CdI2-type FeBr2 (space group P-3m1), +2% uniaxial strain along [11-20] by rev-vdW-DF2 => average transverse strain -0.512 %
MgSnN₂ (space group P3m1), with the lattice vectors of MgGeN₂ by DFT (r2SCAN) => lowest optical phonon frequency at Γ (imaginary shown as negative) 95.35 cm^-1
FeSi-type RuSi by DFT (r2SCAN) => polycrystalline shear modulus in the Voigt-Reuss-Hill approximation 113.6 GPa, aggregate Young's modulus Y (VRH) 291.1 GPa, elastic stiffness coefficient c11 323.6 GPa, elastic stiffness coefficient c12 171.2 GPa, elastic stiffness coefficient c44 148.5 GPa
Zn₂SSe (space group P4̄m2), (001)-plane biaxial strain: +3% by DFT-PBE => strain energy 9.025 meV per atom, mean in-plane normal stress in the tension-positive convention 2.238 GPa
SnSiO4 (space group C2) by vdW-DF-C09 => electron effective mass 0.76 m0
PbSi₅C₆ (space group P3m1) by GFN1-xTB (tight binding) => Debye temperature from elastic constants 708.8 K
In₃Al₂GaSe₄Te₂, nanosheet, uniaxial strain of +3% parallel to the shortest primitive vector, no Poisson relaxation by PBE+D4 => valence band maximum below the vacuum level 5.70 eV
CuInS2 (space group P63/mmc) by DFT-PBE => density 4.267 g/cc, mean NN distance 2.265 Å, length of lattice vector a 3.938 Å, c 14.05 Å, d_avg (S site to first-shell neighbours) 2.134 Å [expt.: CuInS2 (chalcopyrite, I-42d): density 4.75 g/cm³]
GaSbTe₃ (space group Cc) by SevenNet-l3i5 (machine-learned potential) => polycrystalline shear modulus in the Voigt-Reuss-Hill approximation 4.99 GPa, aggregate Young's modulus Y (VRH) 13.22 GPa, polycrystalline Poisson's ratio ν (Hill average) 0.325, longitudinal acoustic velocity (polycrystalline average) 1.904 km/s, polycrystalline transverse sound velocity 0.971 km/s, Debye temperature from elastic constants 98.06 K
Nb₂C (space group P3̄m1), (0001)-plane biaxial strain: +1% by DFT-PBE => volume per atom 14.5 Å3/atom
CdMnTi₂O₆ (space group R3), (0001)-plane biaxial strain: +0.75% by DFT-PBE => volume per atom 11.6 Å3/atom
ZnSnO₃ (space group R3c), uniaxial [0001] strain of -0.75% by rigid-ion Morse (force field) => volume per atom 11.0 Å3/atom
Ti2W3Cu (space group C2), at 3 GPa by DFT-PBEsol => electronic density of states near the Fermi level (within about 0.2 eV) 1.034 states/eV per atom
Sb₂Se (space group P4/nmm) by PBE+D3(BJ) => lowest optical phonon frequency at Γ (imaginary shown as negative) 11.79 cm^-1
In₂NAs (space group Pmn2₁), +3.6% biaxial (001) strain at constant perpendicular cell length by DFT-PBE => mean NN distance 2.351 Å, minimum distance from In to its nearest neighbors 2.232 Å, d_max from In to its first coordination shell 2.357 Å
YZnGaO₄ (space group R3m) by SevenNet-0 (machine-learned potential) => volume per atom 12.8 Å3/atom
Cd₃ZnTe₂Se₂ (space group Cmm2), uniaxial [010] strain of +1.5% by B3LYP => computed energy band gap 1.86 eV
AgInS₂ (space group Ama2) by r2SCANh (remark: doubtful: it includes the strain energy of another functional's geometry) => ΔE relative to the I4̄2d configuration 58.87 meV per atom
InGa₂Al₅N₈ (space group P4̄2m), (001)-plane biaxial strain: -0.5% by PET-OMat-S (machine-learned potential) => strain energy 0.501 meV per atom, mean in-plane normal stress in the tension-positive convention -1.357 GPa
Zr5NiPb3 (space group P63/mcm) by DFT-PBE => volume per atom 22.0 Å3/atom
wurtzite AlSb by PBE+D3(BJ) => computed energy band gap 1.05 eV [expt.: AlSb (F-43m): band gap 1.6 eV (300 K)]
KIn₂CAs (space group P4mm) by DFT (r2SCAN) => density 4.492 g/cc, mean NN distance 2.524 Å, length of lattice vector a 4.337 Å, c 6.988 Å, mean bond length between the As site and its 4 nearest neighbours 2.783 Å
HfNb₃N₄ (space group Pmm2) by DFT (r2SCAN) => electronic density of states near the Fermi level (within about 0.4 eV) 0.308 states/eV per atom, ΔE relative to the Imm2 configuration 1.076 meV per atom
lonsdaleite (C) (space group P6₃/mmc), (0001)-plane biaxial strain: +1.6% by DFT-PBE => length of lattice vector a 2.553 Å, c 4.181 Å, density 3.380 g/cc, mean NN distance 1.564 Å, minimum distance from C to its nearest neighbors 1.564 Å, d_max from C to its first coordination shell 1.567 Å [expt.: unstrained C (P63/mmc): a = 2.52, c = 4.12 Å (diffraction); unstrained C (graphite, P63/mmc): density 2.25 g/cm³ (fibre)]